First-principles data

Zr3SnO8 (space group #12); DFT-PBEsol; mean atomic volume 12.6 Å3/atom
ordered CdSe0.5Te0.5 (space group #166); DFT-PBEsol; mean atomic volume 24.7 Å3/atom
CdSe (space group Fm-3m), +3.6% uniaxial strain along [111]; DFT-PBEsol; mean atomic volume 22.8 Å3/atom [experiment: unstrained CdSe (P63mc): volume 28.05 Å³/atom (diffraction)]
Ta2O5 (space group #59), -1.5% uniaxial strain along [001]; SevenNet-0 (machine-learned potential); mean atomic volume 14.0 Å3/atom [experiment: unstrained Ta2O5 (Pmmm): volume 12.73 Å³/atom (diffraction)]
In3PAs2 (space group #20); DFT (LDA); mean atomic volume 26.9 Å3/atom
rock-salt ZrN (space group Fm-3m); DFT-PBE; mean atomic volume 12.3 Å3/atom [experiment: volume 11.99 Å³/atom (diffraction)]
CoCu (space group #187); DFT-PBEsol; mean atomic volume 10.9 Å3/atom
ZnN2O6 (space group Pa-3), +1.5% uniaxial strain along [111]; DFT-PBEsol; mean atomic volume 11.7 Å3/atom
WN (space group #194), -3% biaxial strain in the (0001) plane; DFT-PBEsol; mean atomic volume 9.6 Å3/atom [experiment: unstrained WN (P-6m2): volume 10.23 Å³/atom (diffraction)]
Na2KAlF6 (space group Fm-3m); PET-MAD-S 1.6 (machine-learned potential); mean atomic volume 15.0 Å3/atom
ordered Ge0.1Si0.9 (space group #119); SevenNet-l3i5 (machine-learned potential); mean atomic volume 20.7 Å3/atom
NbO2 (space group #141), -0.5% biaxial strain in the (110) plane; PET-OMAD-S (machine-learned potential); mean atomic volume 11.6 Å3/atom [experiment: unstrained NbO2 (I41/a): volume 11.71 Å³/atom (diffraction)]
LiZnAuSn (space group #216), at 4.5 GPa; DFT (LDA); mean atomic volume 15.9 Å3/atom
Cr (space group Fm-3m); r2SCAN+rVV10; mean atomic volume 11.5 Å3/atom [experiment: volume 12.46 Å³/atom (diffraction)]
ZrVS4 (space group #187), +0.5% biaxial strain in the (0001) plane; PBE+D3(BJ); mean atomic volume 19.2 Å3/atom
Mg2Zn5O7 (space group #8), +1.2% biaxial strain in the (001) plane; rigid-ion Morse (force field); mean atomic volume 11.9 Å3/atom